Calculated properties

[r²SCAN] Ti2Fe4AlGa (space group #51), (2,2) superlattice (remark: doubtful): computed Eg = 0.00 eV
[MACE-MPA-0 (machine-learned potential)] Ni3Pd3Cd2 (space group #187), (1,1) superlattice: formation energy = -0.05 eV atom⁻¹
[PBEsol] FeNiCo6Al4 (space group Pmmm), 2 + 2 superlattice: mean interatomic distance between nickel and its 8 nearest neighbouring atoms = 2.402 angstrom
[LDA] NbMoSe4 (space group #160), (1,1) superlattice (remark: doubtful: it includes the strain energy of another functional's geometry): formation energy = -0.79 eV atom⁻¹
[r²SCAN] CuPtAl3 (space group P2/c), 2 + 2 superlattice: formation energy = -0.65 eV atom⁻¹
[r²SCAN] B2AsP (space group #115), (2,2) superlattice: E_onset (α = 10 μm⁻¹) = 3.594 eV, reflectivity R(λ = 589 nm) = 27.37 %, refractive index at 589 nm = 3.195, optical extinction coefficient at a wavelength of 589 nm = 0.005, refractive index at 193 nm = 3.095, optical extinction coefficient at a wavelength of 193 nm = 4.040
[PET-OMat-S (machine-learned potential)] TiCrAu10 (space group #51), (2,2) superlattice: GH = 26.92 GPa, aggregate Young's modulus Y (VRH) = 75.33 GPa, Poisson's ratio (Voigt–Reuss–Hill average) = 0.399, vL (polycrystal) = 3.137 km s⁻¹, speed of sound (shear waves, polycrystal) = 1.284 km s⁻¹, elastic-constant Debye temperature TD = 166.6 K
[PBEsol] Cr3Si-type Ti3Pt: volume per atom = 15.4 Å^3/atom [measured: volume = 15.91 Å³/atom (diffraction)]
[AM05] Cr4Ga (space group #87): density of states N(E) averaged over approximately EF ± 0.4 eV = 0.689 states/eV per atom
[r²SCAN] TiNb (space group P-6m2), 3 + 3 superlattice: volume per atom = 17.9 Å^3/atom
[HSE06] Ti2TaMoGeSi (space group #99), (1,1) superlattice: density of states N(E) averaged over approximately EF ± 0.4 eV = 0.446 states/eV per atom
[r²SCAN] AlGaSnBi2 (space group #129), (1,1) superlattice (remark: doubtful: this method may have relaxed the cell to another structure than the given one): formation energy = 0.21 eV atom⁻¹
[r²SCAN] BaGaBi (space group #156): formation energy = -0.74 eV atom⁻¹
[r²SCAN] Zr2Si (space group #129): bulk modulus = 122 GPa
[r²SCAN] Ca2MoWO8 (space group #13), (2,2) superlattice: direction-averaged hole mass mh (harmonic mean) = 2.196 m0
[HSE12s] Mg2RuCu (space group #123): computed Eg = 0.00 eV